{"formula": "SrAuSi3", "sg": "I4mm", "case": "neutral Si-on-Au antisite, 25-atom cell", "xc": "RPBE", "N(E) within ~0.4 eV of E_F [states/eV per atom]": 0.251}
{"formula": "monoclinic As4Nb2PSb3Ta2", "sg": "#8", "xc": "DFT-PBEsol", "ΔE_f [eV atom⁻¹]": -0.42}
{"formula": "cubic ordered Ta0.5Nb0.5Co2", "sg": "#216", "case": "W substitutional on Nb, 1-in-4 replacement", "xc": "DFT-PBEsol", "N(E) within ~0.4 eV of E_F [states/eV per atom]": 1.471, "spin polarisation of the electronic states near the Fermi level [%]": -4.79}
{"formula": "Cs2H6SnO6", "sg": "R-3", "xc": "DFT-PBE", "remark": "doubtful", "lattice constant c [Å]": 12.81}
{"formula": "MgCdS2", "sg": "P3m1", "xc": "PBE+D2", "calculated band gap [eV]": 1.90}
{"formula": "Sb4SSeTe4", "sg": "Pm", "case": "sheet, 2 layers", "xc": "PBE+D3(BJ)", "avg. NN distance r_NN [Å]": 2.901, "geometric thickness (center to center of the outermost atoms) [Å]": 17.07, "mean interlayer distance [Å]": 9.770}
{"formula": "trigonal AgCoCu2", "sg": "#156", "case": "Fe substitutional on Co, doped with 25% iron", "xc": "DFT (LDA)", "N(E) within ~0.4 eV of E_F [states/eV per atom]": 0.724, "spin polarisation of the electronic states near the Fermi level [%]": -50.96, "net spin magnetization integrated over the cell [Bohr magnetons]": 7.829, "maximum site-projected spin moment [Bohr magnetons]": 2.735}
{"formula": "orthorhombic GeMgO2", "sg": "#62", "case": "(001)-oriented surface, film thickness 10.1 Å", "xc": "SCAN", "valence band maximum below the vacuum level [eV]": 5.62}
{"formula": "rhombohedral BiSSbTe2", "sg": "#160", "case": "freestanding sheet, thickness of 2 layers", "xc": "HSE06@PBE", "calculated band gap [eV]": 0.78}
{"formula": "stishovite (O2Si)", "sg": "#136", "case": "(100)-oriented surface, film thickness 10.6 Å", "xc": "HSE06@PBE", "calculated band gap [eV]": 6.52, "experiment": "bulk O2Si (P42/mnm): optical gap = 8.75 eV (single crystal, 290 K, optical absorption threshold)"}
{"formula": "hexagonal K3P", "sg": "#194", "case": "(0001)-oriented surface, film thickness 10.1 Å", "xc": "PET-OMat-S (machine-learned potential)", "surface energy [J/m2]": 0.19}
{"formula": "rhombohedral Br6FeV", "sg": "#146", "case": "freestanding sheet, thickness of 2 layers", "xc": "rev-vdW-DF2", "remark": "not the ground state", "avg. NN distance r_NN [Å]": 2.512, "geometric thickness (center to center of the outermost atoms) [Å]": 8.900, "mean interlayer distance [Å]": 6.001}
{"formula": "trigonal ordered Mg0.5Zn0.5O", "sg": "#156", "case": "(11-20)-oriented surface, film thickness 4.9 Å", "xc": "SevenNet-0+D3(BJ) (machine-learned potential)", "surface energy [J/m2]": 1.46}
{"formula": "Mg4CdO5", "sg": "Immm", "case": "(010) surface, 4.4 Å film", "xc": "SevenNet-0 (machine-learned potential)", "surface energy [J/m2]": 0.71}
{"formula": "double perovskite AgBr6Cs2In", "sg": "#225", "case": "neutral vacant In site, 40-atom supercell", "xc": "DFT-r2SCAN", "mean radial shift ⟨Δr⟩ of the defect's first neighbours (negative if inward) [Å]": 0.289, "maximum change in position of a host atom [Å]": 0.289}
{"formula": "rhombohedral O7PSc3", "sg": "#160", "xc": "SevenNet-0 (machine-learned potential)", "ΔE_f [eV atom⁻¹]": -3.19}